Simulation summary

Formula & Symmetry & Case & Theory & Remark & Result & expt. \\
\hline
GaAl₂N₃(112̄0) surface & P3m1 & 6.2 Å thick & DFT (PBEsol) & - & theoretical VBM–CBM gap 2.16 eV & GaAl2N3 (alloy, P63mc): band gap = 4.87 eV (film, optical transmittance and reflectance) \\
Zn₆P₃I₂Cl & - & nanosheet & DFT (PBEsol) & doubtful & electron affinity (EA) 3.15 eV & - \\
rock-salt sodium bromide(110) surface & - & 6.4 Å thick & SCAN & - & theoretical smallest direct gap 4.119 eV & bulk NaBr (Fm-3m): band gap = 7.1 eV \\
Ga₂CO(112̄0) surface & R3m & 6.6 Å thick & DFT (PBEsol) & - & IP 5.21 eV & - \\
SnPtSe4 & P-3m1 & - & rVV10 & - & lattice parameter a 3.883 angstrom; lattice parameter c 11.13 angstrom & - \\
MoRu₄ & P6̄m2 & Co_Ru (site 3 of 5), 12.5% Co doping & DFT (PBEsol) & - & lattice parameter a 2.701 angstrom; lattice parameter c 21.31 angstrom; mean dopant–neighbour distance over the 12 closest atoms 2.617 angstrom; volumetric strain based on volume per atom -1.824 % & - \\
PdAuIn₄Sb₄ & C222 & - & DFT (LDA) & doubtful & density of states within about 0.2 eV of the Fermi energy 0.446 states/eV per atom & - \\
Hf₄C₃N(112̄0) surface & R3̄m & 4.9 Å thick & DFT (PBEsol) & - & avg. NN distance rNN 2.229 angstrom; slab thickness between the outermost nuclei 3.233 angstrom; shortest interatomic distance 2.203 angstrom & - \\
ordered W₀.₅Mo₀.₅N & P6₃/mmc & S_N, substituted fraction x = 1/16 & DFT (r2SCAN) & - & substitutional energy 2.23 eV & - \\
wurtzite gallium(III) nitride & - & - & DFT (PBEsol) & - & lattice parameter a 3.182 angstrom; lattice parameter c 5.185 angstrom & a = 3.189, c = 5.185 Å (300 K) \\
ordered PbSn₂Se₁.₅Te₁.₅ & P2/m & In_Sn (site 2 of 2), substituted fraction x = 1/8 & PET-OMAD-S (machine-learned potential) & - & substitutional energy 0.05 eV & - \\
PtSnSe(001) surface & P2₁3 & 12.7 Å thick & hybrid DFT (HSE06) & - & theoretical VBM–CBM gap 0.88 eV & - \\
BiSbSTe₂ & R3m & - & DFT (LDA) & doubtful: it includes the strain energy of another functional's geometry & formation enthalpy -0.25 eV/atom & - \\
scandium monogermanide(001) surface & Cmcm & 5.6 Å thick & DFT (LDA) & - & density of states within about 0.2 eV of the Fermi energy 1.075 states/eV per atom & - \\
ordered Sn₀.₅Ge₀.₅O₂ & Pmn2₁ & neutral v_O (next to 3 Sn), 24-atom supercell, elemental reference states & MACE-MPA-0 (machine-learned potential) & - & defect formation enthalpy ΔHf 4.08 eV & - \\
ordered GaTe₀.₂₅Se₀.₅S₀.₂₅ & P2/m & nanosheet, 2 layers thick & PBE+D3(BJ) & - & IP 5.24 eV & - \\
Ag₂In₅ & C2/m & - & PET-MAD-S 1.6 (machine-learned potential) & - & GH 4.78 GPa; VRH Young's modulus 13.92 GPa; ν (Hill average) 0.454; longitudinal sound velocity vl (polycrystalline) 2.626 km/s; transverse elastic wave velocity in the polycrystal 0.759 km/s; Debye temperature from elastic constants 91.18 K & - \\
PtNiGeSi & Pmm2 & - & DFT (PBEsol) & - & density of states within about 0.2 eV of the Fermi energy 0.235 states/eV per atom; avg. Fermi velocity vF 6.401 10⁵ m/s; GH 58.74 GPa; VRH Young's modulus 158.2 GPa; ν (Hill average) 0.346; longitudinal sound velocity vl (polycrystalline) 4.822 km/s & - \\
W2GeSi3 & Cm & Ga substituting for Ge, 25% Ga & DFT (PBEsol) & - & density of states within about 0.4 eV of the Fermi energy 0.209 states/eV per atom & - \\
HfTi2 & P-6m2 & - & PW91 & - & density of states within about 0.2 eV of the Fermi energy 1.036 states/eV per atom & - \\
Ni2InSb & Pmn21 & (100) surface, 7.6 Å film & AM05 & - & density of states within about 0.2 eV of the Fermi energy 0.555 states/eV per atom & - \\
InGaNAs & R3m & neutral Gaᵢ, biaxially strained by -1% in the (0001) plane (ordered-cell indices), supercell of 28 atoms & DFT (PBE) & - & max. displacement of host atoms 0.210 angstrom & - \\
GaNbO4 & Cmmm & (010) surface, 6.7 Å film & DFT (PBE) & - & theoretical VBM–CBM gap 2.93 eV & - \\
CdGa4As4Se & Cm & Zn substituting for Ga (site 2 of 4), 1 in 12 & DFT (LDA) & doubtful: it includes the strain energy of another functional's geometry & substitutional energy 0.72 eV & - \\